Gd3Ag3Si2Ge (space group P-62m) by DFT-PBEsol -> ΔE_f -0.7 eV atom⁻¹
Lu2BiO2, film, in (101) orientation,, thickness ≈ 7 Å, indices referred to the ordered cell, La substituted for the outermost Lu by DFT-HSE06 -> electronic density of states near the Fermi level (within about 0.2 eV) 0.202 states/eV per atom
(010) CdSnHg2Se4 surface (space group Pmn2_1), film 15.0 angstroms in thickness by DFT-HSE06 -> specific surface energy 0.1 J m-2
Ta4CrMo5C4N6 (space group Cm), middle dopant–dopant configuration by OFR2 -> electronic density of states near the Fermi level (within about 0.4 eV) 0.204 states/eV per atom, spin polarization near the Fermi level 16.64 %, total magnetic moment per cell 1.495 Bohr magnetons, maximum local spin moment 1.935 Bohr magnetons
Hf4IrAu (space group P4/mmm) by DFT-PBEsol -> compression modulus 159 GPa
(101) Rb2Hg2SnI4 surface (space group I4/mmm), film 6.3 angstroms in thickness by DFT-r2SCAN -> specific surface energy 0.1 J m-2
Nb6CuPb (space group Pm-3) by PET-MAD-S 1.6 (machine-learned potential) -> volume 18 Å3/atom
ZnCu4 (space group C2/m) by PET-OMat-S (machine-learned potential) -> volume 12 Å3/atom
CrCo2Ni9 (space group P4/mmm), tungsten on the chromium site, 1 of 4 replaced by DFT-PBEsol -> electronic density of states near the Fermi level (within about 0.4 eV) 1.369 states/eV per atom, spin polarization near the Fermi level -40.03 %, total magnetic moment per cell 35.46 Bohr magnetons, maximum local spin moment 1.794 Bohr magnetons
(110) fergusonite lutetium niobate surface, film 4.7 angstroms in thickness by r2SCAN+D3(BJ) (remark: doubtful: it includes the strain energy of another functional's geometry) -> specific surface energy 1.4 J m-2
Nb3Ru (space group Cmcm) by optB86b-vdW -> electronic density of states near the Fermi level (within about 0.2 eV) 0.622 states/eV per atom
CsMnVCl6 (space group P312), neutral cesium self-interstitial, periodic cell with 27 atoms by r2SCAN+rVV10 -> electronic density of states near the Fermi level (within about 0.4 eV) 0.188 states/eV per atom, spin polarization near the Fermi level 100 %, total magnetic moment per cell 22 Bohr magnetons, maximum local spin moment 4.580 Bohr magnetons
Y4HfN5 (space group I4/m), phosphorus on the nitrogen site (next to 2 Hf and 4 Y), 1 of 15 replaced by r2SCAN+rVV10 -> substitution energy 2.4 eV
Sr3Ag2 (space group R-3), barium on the strontium site (14-fold site), 11.1% Ba-doped by mBEEF -> electronic density of states near the Fermi level (within about 0.4 eV) 0.757 states/eV per atom
Fe2PtNi (space group R-3m) by DFT-r2SCAN -> net magnetization 1.7 μB/atom
Cr2HfVN4 (space group R3m), (11-20) surface, 6.0 Å film by DFT-r2SCAN (remark: doubtful) -> specific surface energy 2.3 J m-2
VNiGa (space group P-6m2) by DFT-HSE06 -> electronic density of states near the Fermi level (within about 0.2 eV) 0.366 states/eV per atom, ⟨v_F⟩ 1.703 10⁵ m/s
MgCdZnS3 (space group Cm) by r2SCANh -> computed largest spacing between adjacent energy levels near the Fermi level 3.174 eV, computed energy separation between the highest filled and lowest empty states 3.174 eV
Rb4SSe (space group P4/mmm) by DFT (LDA) (remark: doubtful: it includes the strain energy of another functional's geometry) -> ΔE_f -1.1 eV atom⁻¹
LiMnF4 (space group P21/c), (110) surface, 8.5 Å film by DFT-r2SCAN -> specific surface energy 0.8 J m-2
Ba3Sn2O7 (space group Cmmm), S substituting for O (site 4 of 4), 1 in 14 by SevenNet-0+D3(BJ) (machine-learned potential) -> substitution energy 1.3 eV
ErTiGe (space group P4/nmm) by DFT-r2SCAN -> net magnetization 1.2 μB/atom [measured: saturation moment per atom = 2.767 μB (polycrystal, in a saturating field, 2 K, magnetisation isotherm up to 7 T)]
(10-11) Co3Ge2 surface (space group R-3m), film 8.3 angstroms in thickness by DFT-PBEsol -> E_vac − E_F 4.6 eV
antifluorite rubidium oxide by DFT-HSE06 -> computed energy band gap 2.6 eV
(110) Pd2Au6Al surface (space group C2/m), film 8.7 angstroms in thickness by DFT-PBEsol -> avg. NN distance r_NN 2.612 Å, extent of the slab's atomic coordinates along the surface normal 7.853 Å, shortest interatomic contact 2.384 Å
Ti2WMn3 (space group P4/mmm), iron on the manganese site (8-fold site), 8.33% Fe-doped by DFT-PBEsol (remark: doubtful: the average over energy may be far from the value at the Fermi level itself, and can even change the other way) -> electronic density of states near the Fermi level (within about 0.4 eV) 0.655 states/eV per atom
LiCd2ScTe4 (space group Fmm2) by r2SCANh -> computed energy band gap 2.5 eV
TiMo3S2Se6 (space group Cm), arsenic on the sulfur site (next to 3 Mo), 1 of 4 replaced by HSE06+D3(BJ) -> substitution energy 2.1 eV
(110) FeNiCu2 surface (space group P4mm), film 3.5 angstroms in thickness by DFT (LDA) -> electronic density of states near the Fermi level (within about 0.2 eV) 0.873 states/eV per atom, spin polarization near the Fermi level -66.78 %, maximum local spin moment 2.930 Bohr magnetons
ZrPdAs (space group P31m), aluminum on the arsenic site (next to 3 Pd and 6 Zr), 1 of 9 replaced by DFT-HSE06 (remark: doubtful: the average over energy may be far from the value at the Fermi level itself, and can even change the other way) -> electronic density of states near the Fermi level (within about 0.4 eV) 0.490 states/eV per atom
Pd4GeSe8 (space group R-3m), neutral hydrogen in an interstitial position, periodic cell with 26 atoms by vdW-DF-C09 -> electronic density of states near the Fermi level (within about 0.4 eV) 0.431 states/eV per atom
LaScC (space group Pmmn), neutral Sc interstitial, 36-atom cell by DFT-HSE06 -> electronic density of states near the Fermi level (within about 0.4 eV) 0.553 states/eV per atom